{"formula": "rutile TaO2", "sg": "P42/mnm", "xc": "r²SCAN", "volume per atom [Å^3/atom]": 11.7, "observed": "TaO2 (I41/a): volume 11.31 Å³/atom (diffraction)"}
{"formula": "cubic ScTiRe4", "sg": "F-43m, no. 216", "xc": "HSE", "remark": "doubtful: it includes the strain energy of another functional's geometry", "E_f [eV per atom]": -0.30}
{"formula": "Al8P3As4Sb", "sg": "Pm", "xc": "PBEsol0", "computed electronic band gap [eV]": 1.90}
{"formula": "CsZnInBr2Cl4", "sg": "C2", "xc": "revTPSS", "remark": "doubtful: it includes the strain energy of another functional's geometry", "ΔE_mix vs. P312 CsZnInCl6 and P312 CsZnInBr6 [meV atom⁻¹]": -0.648}
{"formula": "monoclinic HfZrTiS6", "sg": "Cm, no. 8", "case": "under uniaxial strain of +2.4% in the [010] direction, other dimensions fixed", "xc": "rVV10", "strain-induced change in total energy [meV atom⁻¹]": 5.139, "uniaxial stress (tension positive) [GPa]": 3.066}
{"formula": "orthorhombic Co2RhAl3", "sg": "Cmmm, no. 65", "case": "constrained to the Ru2RhAl3 lattice", "xc": "PET-OMat-S (machine-learned potential)", "minimum optical phonon frequency ω_min at the Γ point (imaginary modes negative) [cm-1]": 120.3}
{"formula": "tetragonal Rb2TiCl4Br2", "sg": "I4/mmm, no. 139", "case": "(001) in-plane biaxial strain of +0.8%", "xc": "HSE", "lattice constant a [angstrom]": 7.378, "lattice parameter c [angstrom]": 10.34, "volumetric mass density [g/cm3]": 3.070, "mean nearest-neighbour distance [angstrom]": 2.676, "shortest center-to-vertex distance in the Cl coordination polyhedron [angstrom]": 2.334, "maximum first-shell Cl–neighbour separation r_max [angstrom]": 2.334}
{"formula": "rhombohedral tungsten(IV) sulfide", "case": "+3% shear deformation between [1-100] and [11-20]", "xc": "r2SCAN+D3(BJ)", "remark": "doubtful: two programs disagree under rev-vdW-DF2", "κL,c(300 K) [W/m·K]": 3.388, "observed": "unstrained WS2 (P63/mmc): thermal conductivity 1.7 W/(m K) (along c, 295 K)"}
{"formula": "orthorhombic BaSc2S2Se2", "sg": "Cccm, no. 66", "xc": "r²SCAN", "mh* (harmonic average over directions) [m_0]": 1.523}
{"formula": "monoclinic CsRbK2I4", "sg": "P2/m, no. 10", "case": "under 1 GPa pressure", "xc": "HSE", "computed electronic band gap [eV]": 5.01}
{"formula": "orthorhombic Si4GeSn3", "sg": "Pmm2, no. 25", "case": "(010) in-plane biaxial strain of -0.8%", "xc": "HSE", "volume per atom [Å^3/atom]": 25.1}
{"formula": "Cr6O", "sg": "P-31m", "xc": "PET-MAD-S 1.6 (machine-learned potential)", "minimum optical phonon frequency ω_min at the Γ point (imaginary modes negative) [cm-1]": -97.09}
{"formula": "BiRhF6", "sg": "R-3", "xc": "SevenNet-0 (machine-learned potential)", "minimum optical phonon frequency ω_min at the Γ point (imaginary modes negative) [cm-1]": 99.52}
{"formula": "tetragonal CuInSn", "sg": "P4_2/mmc, no. 131", "xc": "GGA-PBEsol", "B0 [GPa]": 73}
{"formula": "triclinic CuC2NH2I", "sg": "P-1, no. 2", "xc": "r2SCAN+D3(BJ)", "E_f [eV per atom]": -0.12}
{"formula": "cubic MgTiRhIn", "sg": "F-43m, no. 216", "xc": "LAK", "volume per atom [Å^3/atom]": 17.3}
{"formula": "trigonal GST147", "case": "under uniaxial strain of +1.5% in the [11-20] direction, other dimensions fixed", "xc": "r2SCAN+rVV10", "strain-induced change in total energy [meV atom⁻¹]": 1.765, "uniaxial stress (tension positive) [GPa]": 1.178}
{"formula": "monoclinic Ca2La2Al3GaSi4", "sg": "Cm, no. 8", "xc": "GGA-PBEsol", "volume per atom [Å^3/atom]": 21.8}
{"formula": "tetragonal BeCdZn2Te4", "sg": "P-4m2, no. 115", "xc": "GGA-PBEsol", "remark": "without LO-TO splitting", "highest optical phonon frequency at Γ [cm-1]": 448}
{"formula": "trigonal HfZrC", "sg": "P3m1, no. 156", "xc": "GGA-PBEsol", "volume per atom [Å^3/atom]": 16.5}
{"formula": "trigonal AcScSeO6", "sg": "P312, no. 149", "xc": "HSE06+BSE", "binding energy Eb of the lowest-energy direct exciton [eV]": 0.767, "589 nm refractive index with excitonic contributions included": 2.014}
{"formula": "LiAgC2", "sg": "P-6m2", "xc": "HSE", "computed electronic band gap [eV]": 2.42}
{"formula": "tetragonal Zn2SSe", "sg": "I-42d, no. 122", "xc": "Stillinger-Weber (force field)", "volume per atom [Å^3/atom]": 21.5}
{"formula": "ScAlN2", "sg": "Pmc21", "case": "-0.75% uniaxial strain along [010]", "xc": "PET-MAD-S 1.6 (machine-learned potential)", "remark": "doubtful: it relaxed to a cell whose proportions differ from the given one's by over 8%", "direction-averaged lattice contribution to the thermal conductivity at 300 K [W/m·K]": 51.03, "lattice thermal conductivity (κxx + κyy + κzz)/3 at 300 K with one isotope per element [W/m·K]": 51.05}